Calculated properties

Crystal & Symmetry & Case & Method & Remark & Calculated E$_g$ [eV] & measured \\
\hline
Al$_7$Cu$_6$Co & P2/m & biaxial ε$_∥$ = +0.75%, (001) plane & r2SCAN+rVV10 & - & 0.00 & - \\
Li2O & Pnma & - & DFT-LDA & - & 6.26 & Li2O (Fm-3m): optical gap 6.6 eV (optical absorption) \\
Ti$_8$Ge & I4/mmm & +2% strain along the [110] axis, no transverse cell relaxation & DFT (PBEsol) & - & 0.00 & - \\
Cu$_3$LaSb$_2$ & P$\bar{3}$m1 & - & HSE06 hybrid DFT & - & 0.00 & - \\
CoLiRbSe$_2$ & I$\bar{4}$m2 & - & HSE06 hybrid DFT & not the ground state; doubtful & 1.65 & - \\
Cu$_4$Zn$_2$Ni & R3m & - & HSE06 hybrid DFT & - & 0.00 & - \\
TaMnPd6 & P4/mmm & at 15 GPa & HSE06 hybrid DFT & - & 0.00 & - \\
InAlTe2 & Pnma & - & HSE06 hybrid DFT & - & 0.16 & - \\